Computed values

Ba2SnTiO6 (P4/mmm), started as Pmmm by rigid-ion Morse (force field) -> relative energy vs. the P4/mmm polymorph 0.00 meV/atom
Ge1 O12 Si4 Sn1 (C2), ε_biax = -0.8% in the (001) plane by GGA-PBEsol (remark: doubtful) -> hole conductivity effective mass (directional harmonic mean) 3.958 mₑ
In3 La1 (Pm3̄m) by DFT-LDA (remark: without LO-TO splitting) -> ω_max(Γ) 150 cm-1
L12 trinickel aluminide, [001] axis strained uniaxially by +1.6% by MACE-MPA-0 (machine-learned potential) -> mean atomic volume 11.3 A^3/atom
Mo3 S5 Se3 Ta1 (P3m1), ε_biax = +1% in the (0001) plane by r²SCAN+rVV10 -> net spin moment 0.06 μB per atom
Hg2 S1 Se1 (Cm) by GGA-PBEsol -> crystal density 7.804 g/cm3, average nearest-neighbour interatomic distance 2.578 Å, unit-cell edge length a 15.72 Å, cell length b 4.255 Å, lattice constant c 10.14 Å, conventional unit cell angle β 105.4 °
Ge2 Pb1 Sn1 (P4̄m2), ε_biax = -0.5% in the (110) plane by MACE-MPA-0 (machine-learned potential) -> mean atomic volume 30.2 A^3/atom
PtSi (platinum monosilicide) (P2₁3) by GGA-PBEsol -> mean atomic volume 14.7 A^3/atom; vs experiment: PtSi (Pnma): volume = 14.95 Å³/atom (diffraction)
Ba1 Ge3 O9 Sn1 (P6̄c2), 16 GPa by HSE06@PBE -> calculated lowest direct band-gap energy E_dir 5.620 eV
Hg5ZnS5Se (P2) by PET-OMAD-S (machine-learned potential) -> lowest zone-centre optic mode frequency (negative when imaginary) 19.81 cm-1
TiSnS2Se2, sheet, on the lattice of HfSnS2Se2 by GGA-PBEsol -> work function Φ 5.99 eV
Sc2La (Fd-3m) by AM05 (remark: without LO-TO splitting) -> ω_max(Γ) 168 cm-1